LDA predicts that a C dopant on a N site (next to 4 In and 2 Y) in cubic In3YN4 (Pm-3m) (site fraction 1/16) has a lattice constant a of 4.681 Å, a mean distance from the doped site to its 6 nearest neighbours of 2.345 Å and a change in volume per atom of 0.550 %.

PBE predicts that C15 Pd2Sr has a lattice constant a of 7.933 Å. In the lab, it shows a = 7.826 Å (C15 Cu2Mg type).

PBE gives an Y dopant on a Sc site in cubic Fe2Sc (Fd-3m) (site fraction 1/8) a lattice constant a of 7.010 Å, a mean distance from the doped site to its 16 nearest neighbours of 2.970 Å and a change in volume per atom of 1.655 %.

PBE predicts that P substituting for Ge (site 1 of 6) in Ge3Si2 (R3m) (16.7% P) (remark: doubtful: the k-mesh, or the interpolation on it, may be too coarse) has a lattice constant a of 4.007 Å, a lattice constant c of 47.45 Å, a mean distance from the doped site to its 4 nearest neighbours of 2.387 Å and a change in volume per atom of -1.463 %.

PBE+D3(BJ) gives trigonal Mo2S3Te (P3m1) a lattice constant a of 3.231 Å and a lattice constant c of 12.47 Å.

PBE predicts that an Al dopant on a Zn site in ZnTe (site fraction 1/16) has a lattice constant a of 6.192 Å, a mean distance from the doped site to its 4 nearest neighbours of 2.686 Å and a change in volume per atom of 1.455 %.

PBEsol gives a Ta dopant on a Ca site in tetragonal CaN2 (I4/mmm) (site fraction 1/8) a lattice constant a of 3.560 Å, a lattice constant c of 5.868 Å, a mean distance from the doped site to its 10 nearest neighbours of 2.370 Å and a change in volume per atom of -0.162 %.

PBE predicts that Sn substituting for Sb (site 2 of 2) in a sheet of Sb4S3Te3 (1 in 8) has a lattice constant a of 4.131 Å, a lattice constant b of 7.131 Å, a height between the outermost atoms of 7.215 Å, a mean distance from the doped site to its 6 nearest neighbours of 2.930 Å and a change in area per atom of 0.553 %.

PBE predicts that Sn substituting for Hf (next to 6 C) in Hf2ZrC2N (P3m1) (under +2.4% of biaxial strain in the (0001) plane, 5.56% Sn) has a lattice constant a of 3.356 Å, a lattice constant c of 7.931 Å, a mean distance from the doped site to its 6 nearest neighbours of 2.396 Å and a change in volume per atom of 0.029 %.

PBE predicts that orthorhombic TiZr3N2 (Amm2) has a lattice constant a of 3.241 Å, a lattice constant b of 7.678 Å and a lattice constant c of 7.350 Å.

PBEsol predicts that zincblende SiGe has a lattice constant a of 5.539 Å, a density of 3.936 g/cm³, a mean distance to the nearest neighbour of 2.398 Å and a mean distance from Si to its 4 nearest neighbours of 2.398 Å.

PBE gives a N dopant on an O site (next to 2 P) in cubic ZrP2O7 (Pa-3) (site fraction 1/28) a lattice constant a of 8.530 Å, a mean distance from the doped site to its 2 nearest neighbours of 1.599 Å and a change in volume per atom of 0.215 %.

PBEsol predicts that γ′-Co3Ti has a lattice constant a of 3.554 Å, a density of 8.314 g/cm³, a mean distance to the nearest neighbour of 2.513 Å and a shortest distance between two atoms of 2.513 Å. When it is measured, a = 3.612 Å (295 K).

PBE+D3(BJ) predicts that a Cl dopant on a S site (site 1 of 6) in monoclinic ReMo3S6Se2 (Cm) (dopant: Cl, 8.33%) has a lattice constant a of 25.44 Å, a lattice constant b of 3.169 Å, a lattice constant c of 5.480 Å, a mean distance from the doped site to its 3 nearest neighbours of 2.686 Å and a change in volume per atom of 1.491 %.

PBEsol predicts that MgO has a lattice constant a of 4.210 Å, a density of 3.588 g/cm³, a mean distance to the nearest neighbour of 2.105 Å and a mean distance from Mg to its 6 nearest neighbours of 2.105 Å. As measured, it has a = 4.203 Å (face-centred cubic) and a density of 3.5 g/cm³ (periclase).

LDA predicts that trigonal Zn8S7Se (P3m1) has a lattice constant a of 3.772 Å and a lattice constant c of 24.70 Å.

r²SCAN gives a Zn dopant on a Pd site (site 1 of 2) in orthorhombic Ni4Pd3Ge4Si (Fmm2) (site fraction 1/6) a lattice constant a of 7.530 Å, a lattice constant b of 7.543 Å, a lattice constant c of 11.70 Å, a mean distance from the doped site to its 9 nearest neighbours of 2.627 Å and a change in volume per atom of 0.762 %.

PBE gives a Mn dopant on a Bi site (site 1 of 3) in a sheet of Bi3SbTe6 (site fraction 1/6) a lattice constant a of 4.348 Å, a lattice constant b of 7.527 Å, a height between the outermost atoms of 7.578 Å, a mean distance from the doped site to its 6 nearest neighbours of 2.855 Å and a change in area per atom of -2.351 %.

PBE predicts that orthorhombic YCaCsTe3 (Cmcm) has a lattice constant a of 4.757 Å, a lattice constant b of 17.42 Å and a lattice constant c of 12.27 Å.

r²SCAN gives a Sn dopant on a Ge site in ilmenite-type MnGeO3 (R-3) (site fraction 1/8) a lattice constant a of 5.063 Å, a lattice constant c of 14.38 Å, a mean distance from the doped site to its 6 nearest neighbours of 2.058 Å and a change in volume per atom of 1.977 %.

PBE gives a Cu dopant on a Mg site in tetragonal Mg4SiGe (P4/mmm) (site fraction 1/16) a lattice constant a of 4.483 Å, a lattice constant c of 6.357 Å, a mean distance from the doped site to its 4 nearest neighbours of 2.702 Å and a change in volume per atom of -1.827 %.

PBEsol gives a sheet of SnNb3S8 a lattice constant a of 7.035 Å, a mean distance to the nearest neighbour of 2.473 Å, a height between the outermost atoms of 2.909 Å and a mean distance from S to its 3 nearest neighbours of 2.497 Å.

PBE+D3(BJ) predicts that a Bi dopant on a Te site in trigonal Sn2SSe2Te (P3m1) ((0001) biaxial strain ε∥ = -1% (ordered-cell indexing), 1 of 4 sublattice sites) has a lattice constant a of 3.816 Å and a change in volume per atom of -0.168 %.

r²SCAN gives In2O3 (C2/m) a lattice constant a of 12.14 Å, a lattice constant b of 3.313 Å, a lattice constant c of 6.876 Å, a density of 6.949 g/cm³, a mean distance to the nearest neighbour of 2.090 Å and a β of the conventional cell of 106.3 °. When In2O3 (phase not stated) is measured, the density is 7.179 g/cm³ (cubic).

r2SCAN+D3(BJ) predicts that beta-InSe (P63/mmc) has a lattice constant a of 4.021 Å and a lattice constant c of 16.95 Å. In the lab, it shows a = 4, c = 16.62 Å (powder, X-ray diffraction).

PBEsol predicts that rhombohedral CoCdTe2 (R3m) (remark: not the ground state) has a lattice constant a of 4.257 Å, a lattice constant c of 21.41 Å and a density of 6.325 g/cm³.

PBE predicts that monoclinic Ta6ZrC7 (C2/m) has a lattice constant a of 5.514 Å, a lattice constant b of 3.185 Å and a lattice constant c of 18.32 Å.

PBE predicts that tetragonal SnMg4Si (P4/mmm) has a lattice constant a of 4.643 Å, a lattice constant c of 6.622 Å, a density of 2.839 g/cm³, a mean distance to the nearest neighbour of 2.822 Å and a mean distance from Sn to its 8 nearest neighbours of 2.897 Å.

r²SCAN gives a Ge dopant on a P site (site 4 of 4) in rhombohedral SnCu4P10 (R3m) (dopant: Ge, 5%) a lattice constant a of 7.283 Å, a lattice constant c of 17.82 Å, a mean distance from the doped site to its 3 nearest neighbours of 2.336 Å and a change in volume per atom of 0.825 %.

PBE predicts that a Bi dopant on a Pb site in rocksalt PbTe (site fraction 1/16) has a lattice constant a of 6.564 Å, a mean distance from the doped site to its 6 nearest neighbours of 3.222 Å and a change in volume per atom of -0.248 %.

PBEsol gives wurtzite HgS (P63mc) a lattice constant a of 4.163 Å, a lattice constant c of 6.786 Å, a density of 7.585 g/cm³, a mean distance to the nearest neighbour of 2.545 Å and a mean distance from Hg to its 4 nearest neighbours of 2.548 Å. As measured, HgS (cinnabar, P3121) has a density of 8.2 g/cm³.

r2SCAN+D3(BJ) gives Te substituting for I (site 1 of 2) in β-BiI (C2/m) (25% Te) a lattice constant a of 14.27 Å, a lattice constant b of 4.346 Å, a lattice constant c of 10.43 Å, a mean distance from the doped site to its 2 nearest neighbours of 2.945 Å and a change in volume per atom of -4.604 %.